Simulation summary

ReWS<sub>3</sub>Se [P3m1, trigonal] by vdW-DF3-opt1 → volume 18.1 Å³/atom
copper(I) dicyanamide [Cmcm, orthorhombic], +1% biaxial strain in the (010) plane by HSE06+D3 → computed E<sub>g</sub> 3.87 eV
Ca2STe [R-3m] by r2SCAN → B<sub>0</sub> 49 GPa
lithium iodide [P-3m1, trigonal], +1% uniaxial strain along [1-100] by rVV10 → volume 32.0 Å³/atom [lab value: unstrained LiI (Fm-3m): volume = 27.00 Å³/atom (diffraction)]